DFT results

Cs₂GeBr₂Cl₄ [I4/mmm]
functional: r2SCAN+rVV10
cell volume per atom: 30.5 A^3/atom

NbPt6Ag [P4/mmm]
functional: r2SCAN
cell volume per atom: 15.6 A^3/atom

Ca₂Pd₅As₂ [P4/mmm]
functional: r2SCAN
cell volume per atom: 18.0 A^3/atom

SrEuO(BO₃) [Pnma]
functional: r2SCAN
cell volume per atom: 14.2 A^3/atom

Nb3GeC2 [P63/mmc]
functional: r2SCAN
cell volume per atom: 13.3 A^3/atom

Ba₂Au₅Ga₃ [Ibam]
functional: r2SCAN
cell volume per atom: 23.2 A^3/atom

ordered Rb₀.₅Na₀.₅CdSb [P-3m1]
functional: r2SCAN+rVV10
cell volume per atom: 30.4 A^3/atom

CaPt₄Au₈ [I4/mmm]
functional: r2SCAN
cell volume per atom: 18.4 A^3/atom

YRh [Cmcm]
functional: r2SCAN
cell volume per atom: 21.1 A^3/atom
experiment: YRh (Pm-3m): volume = 19.77 Å³/atom (diffraction)

CeAg₂S₃ [Cmmm]
functional: r2SCAN
cell volume per atom: 23.0 A^3/atom

Fe2Ni9Al [P4/mmm]
functional: r2SCAN
cell volume per atom: 10.9 A^3/atom

CsTlGeF6 [P312]
functional: r2SCAN
cell volume per atom: 21.7 A^3/atom